niningerite (MgS) / revPBE / bulk modulus K: 65 GPa; vs lab value: bulk modulus 78.9 GPa
WB4 (Immm) / WC / atomic volume: 8.5 A^3/atom; vs lab value: WB4 (P63/mmc): volume 7.42 Å³/atom (diffraction)
ordered W0.5Mo0.5Te2, freestanding sheet, isotropic in-plane strain of -1.2% / PBE / E_strained − E_unstrained: 3.883 meV/atom / avg. in-plane σ2D (tension > 0): -1.287 N/m
hexagonal AlCdZr4C2 (P-6m2), biaxial ε∥ = +0.75%, (0001) plane / PBE / electronic density of states near the Fermi level (within about 0.2 eV): 0.591 states/eV per atom / E_strained − E_unstrained: 1.439 meV/atom / avg. in-plane stress (+ = tension): 2.049 GPa
orthorhombic Ga5Cd3 (Pmm2) / PBEsol / E_f: 0.05 eV atom⁻¹
monoclinic CuP2 (P21/c), uniaxial [010] strain of +1.6% / HSE06+D3(BJ) / calculated min. direct gap: 1.506 eV
Ta3SbO10 (Pmm2) / PBE / electron effective mass: 0.61 m₀
tetragonal ordered Ba0.5Sr0.5ZrO3 (P4/mmm), +3.6% shear deformation between [100] and [001] / optB88-vdW / hole conductivity effective mass (directional harmonic mean): 1.243 m₀
trigonal Sc2YN3 (P-3m1), biaxial ε∥ = +1%, (10-10) plane / PBEsol / c-axis lattice parameter: 8.054 angstrom / mass density: 4.934 g/cc / mean nearest-neighbour distance: 2.285 angstrom / minimum first-shell distance around Y: 2.370 angstrom / longest center-to-vertex distance in the Y coordination polyhedron: 2.381 angstrom / strain component in the direction normal to (10-10): -0.502 %
cubic Ni2CoMn (F-43m) / PET-OMat-S (machine-learned potential) (remark: without LO-TO splitting) / ω_max(Γ): 245 cm-1
monoclinic Sn2AlAgNa4 (C2/m), uniaxial [001] strain of +2% / PBEsol (remark: doubtful) / electronic density of states near the Fermi level (within about 0.2 eV): 0.157 states/eV per atom
cubic ordered Al0.5Ga0.5As (F-43m) / PW91 (remark: doubtful: it includes the strain energy of another functional's geometry) / total energy with respect to the P-4m2-ordered phase: -0.830 meV/atom
orthorhombic MnSe2 (Pnma), lattice parameters set to MnS2 values / PBEsol / mean nearest-neighbour distance: 2.321 angstrom / mean distance between the selenium site and the 3 closest atoms: 2.345 angstrom
MgSnN2 (P3m1) / PET-OMat-S (machine-learned potential) / lowest zone-center optical phonon frequency (negative if imaginary): 128.7 cm-1
LiCl (Pm-3m) / PBE0@PBE / calculated min. direct gap: 7.160 eV; vs lab value: LiCl (NaCl structure, Fm-3m): band gap 9.4 eV
WMoO6 (P21), -2.25% uniaxial strain along [010], other dimensions held / PW91 / electron effective mass: 0.54 m₀